Computed values

1. LiZnPS4 in I-4: PET-OMat-S (machine-learned potential) cell volume per atom 22.0 Å^3/atom [expt.: volume = 20.96 Å³/atom (diffraction)]
2. Ta2Nb4C3(110) in C2/m, 8.9-Å-thick slab: LDA E_surf 3.39 J/m²
3. Al4AsN3 in Pm-3m: PW91 (remark: doubtful: it includes the strain energy of another functional's geometry) energy of mixing ΔE_mix (reference states: AlN and AlAs, both in space group Fm-3m) 728.1 meV per atom
4. HfTi2N3 in R32: GGA-PBE (remark: doubtful: it includes the strain energy of another functional's geometry) energy of mixing ΔE_mix (reference states: TiN and HfN, both in space group P-6m2) 9.081 meV per atom
5. face-centered cubic Ni: revPBE (remark: doubtful) magnetization M 0.61 μB per atom [expt.: saturation moment per atom = 0.606 μB (extrapolated to 0 K)]
6. Cu3Sn in P6_3/mmc, neutral copper monovacancy, periodic cell with 24 atoms: r²SCAN average outward relaxation of the first-neighbor shell around the defect -0.022 Å, max. displacement of host atoms 0.100 Å
7. InGa2P3(010) in Imm2, 5.9-Å-thick slab: WC IP 5.36 eV
8. ordered Ge0.75Si0.25 in P-1, manganese-for-silicon substitution, on 1 of 8 sublattice sites: LDA total spin moment m_s of the cell 3 μB, largest local magnetic moment (spin contribution) 3.079 μB
9. TaNb3P4 in Pm, neutral Ta vacancy, 32-atom cell, from the pure elements: r²SCAN (remark: doubtful: it includes the strain energy of another functional's geometry) ΔE_f 2.22 eV
10. CuPt-ordered In0.5Ga0.5Sb(11-20), 6.6-Å-thick slab: GGA-PBE (remark: doubtful: it includes the strain energy of another functional's geometry) E_surf 0.37 J/m²
11. Sc2GaBAl4N8 in I-4m2: PET-OMat-S (machine-learned potential) enthalpy of formation -1.10 eV atom⁻¹
12. In3Ga3S2Se4 in Cm: PBEsol+D3(BJ) hole effective mass (harmonic mean over directions) 0.179 m_e
13. GaAlAs2 in P3m1, (11-20) surface, 4.0 Å film: GGA-PBE IP 5.61 eV
14. α-quartz SiO2 in P3221: GGA-PBEsol cell volume per atom 12.9 Å^3/atom [expt.: volume = 12.58 Å³/atom (298 K, diffraction)]
15. Y4Sc2In2SN7 in Imm2, pair in the far arrangement: LDA (remark: doubtful: it includes the strain energy of another functional's geometry) binding energy E_b of the defect pair (negative for attraction) 0.175 eV
16. PtCu3(110) in Pmmm, 4.3-Å-thick slab: GGA-PBE E_surf 1.40 J/m²
17. bulk Janus 2H-MoSSe, niobium-for-molybdenum substitution, on 1 of 8 sublattice sites: r2SCAN+D3(BJ) unit-cell edge length a 3.262 Å, lattice constant c 12.49 Å, mean dopant–neighbour distance over the 6 closest atoms 2.496 Å, change in average atomic volume 0.476 %
18. ordered Zn0.2Cd0.8S0.2Se0.4Te0.4 in Cm: PET-OMat-S (machine-learned potential) transverse sound velocity v_t of the polycrystalline aggregate 1.768 km/s, Debye temperature from elastic constants 189.8 K
19. K2Na2H4Se3S in Cm: r²SCAN calculated E_gap 3.13 eV
20. LaRu3B2 in P6/mmm, Cl substituting for B, 1 in 12: PET-OMAD-S (machine-learned potential) substitutional energy 1.73 eV
21. alpha-AlF3 in R-3c: GGA-PBE static ε_r 5.0 [expt.: static permittivity = 6]
22. double perovskite La2CoRuO6: GGA-PBE electronic density of states near the Fermi level (within about 0.4 eV) 0.558 states/eV per atom, spin polarization around the Fermi energy -81.41 %, largest local magnetic moment (spin contribution) 2.451 μB
23. ordered Sn0.5Si0.5O2(010) in P2_1/c, 9.1-Å-thick slab: PBEsol+D3 calculated E_gap 1.82 eV
24. W2AlSi3 in P4mm, germanium-for-silicon substitution (next to 4 Al, 1 Si and 5 W), on 1 of 12 sublattice sites: GGA-PBE substitutional energy 0.53 eV
25. BiSbTe3 in R3m, atomically thin sheet, 3 monolayers: r2SCAN+D3(BJ) (remark: doubtful) electron affinity (EA) 4.44 eV
26. Ga2AsSb in P3m1, (11-20) surface, 8.3 Å film: r²SCAN IP 5.16 eV
27. SnPtSe4 in C2/m: rev-vdW-DF2 average interlayer spacing 5.666 Å
28. NbWSSe3 in P3m1: MS2 (remark: doubtful: it includes the strain energy of another functional's geometry) enthalpy of formation -0.79 eV atom⁻¹
29. Fe2AlB2 MAB phase, neutral aluminum monovacancy, 25-atom cell, μ_i = μ_i(pure element): SevenNet-0 (machine-learned potential) ΔE_f 2.02 eV
30. beta-MgPd3 in Pm-3m: revPBE electronic density of states near the Fermi level (within about 0.4 eV) 0.846 states/eV per atom
31. HfSiO4(110) in I4_1/amd, 7.0-Å-thick slab: SevenNet-l3i5 (machine-learned potential) E_surf 1.23 J/m²
32. Sn3GeSe8 in P-3m1, sheet, 1 layer: r2SCAN+rVV10 electron affinity (EA) 5.55 eV